DFT results

InAl3N2P2 in P3m1 / DFT (LDA) / density of states N(E) averaged over approximately EF ± 0.4 eV 0.107 states/eV per atom
PtSeTe in P3m1, neutral platinum self-interstitial, supercell of 45 atoms / rVV10 / density of states N(E) averaged over approximately EF ± 0.4 eV 0.420 states/eV per atom
CsCl-type FeSi, silver at the iron position, doped with 12.5% silver / DFT (LDA) (remark: doubtful) / density of states N(E) averaged over approximately EF ± 0.4 eV 0.714 states/eV per atom
V2MoMn in Fm-3m, Zn substituting for Mn, 1 in 8 / HISS / density of states N(E) averaged over approximately EF ± 0.4 eV 0.426 states/eV per atom
NbVN2 in P-6m2, B substituting for N (next to 6 V), 1 in 24 / r2SCAN+D3(BJ)-ATM / density of states N(E) averaged over approximately EF ± 0.4 eV 0.353 states/eV per atom
CoPt2Rh12 in I4/m / DFT-PBEsol / density of states N(E) averaged over approximately EF ± 0.4 eV 1.409 states/eV per atom / spin polarization near EF 0.67 % / highest zone-center phonon frequency of the computed cell 239.9 cm^-1 / largest on-site spin moment 1.778 Bohr magnetons / energy relative to the composition-weighted average of PtRh4 and CoRh4 in their I4/m forms -0.302 meV atom⁻¹
In9GaSn2 in P4/mmm / hybrid DFT (HSE06) / density of states N(E) averaged over approximately EF ± 0.4 eV 0.433 states/eV per atom
TiNbCN in C2/m / DFT-PBEsol / density of states N(E) averaged over approximately EF ± 0.4 eV 0.376 states/eV per atom
PdNb2S6 in C2/m, chlorine at the sulfur position (site 1 of 3), doped with 5.56% chlorine / r2SCAN+D3(BJ) / density of states N(E) averaged over approximately EF ± 0.4 eV 0.174 states/eV per atom
Sr2Cu2CoO2S2 in I4/mmm / vdW-DF2 / density of states N(E) averaged over approximately EF ± 0.4 eV 0.459 states/eV per atom / spin polarization near EF -50.60 % / largest on-site spin moment 1.106 Bohr magnetons [expt.: ordered moment 3.8 μB (for Co, 5 K, powder neutron diffraction)]
TaWMoCo9 in R3m / DFT (r2SCAN) / density of states N(E) averaged over approximately EF ± 0.4 eV 0.830 states/eV per atom
Zr5FeSb3 in P63/mcm / DFT-PBEsol / density of states N(E) averaged over approximately EF ± 0.4 eV 0.723 states/eV per atom / spin polarization near EF -5.18 % / largest on-site spin moment 1.262 Bohr magnetons
Ta3ZnC2 in P63/mmc, N substituting for C, 1 in 16 / r2SCAN+SOC / density of states N(E) averaged over approximately EF ± 0.4 eV 0.387 states/eV per atom
Sc6RuSe2 in P-62m / WC / density of states N(E) averaged over approximately EF ± 0.4 eV 0.996 states/eV per atom
Ca5SbP2 in I4/mcm, neutral vacancy on the calcium sublattice (3-fold site), supercell of 32 atoms / vdW-DF3-opt2 / density of states N(E) averaged over approximately EF ± 0.4 eV 0.234 states/eV per atom
perovskite LiNiH3, neutral interstitial boron, supercell of 40 atoms / WC / density of states N(E) averaged over approximately EF ± 0.4 eV 0.144 states/eV per atom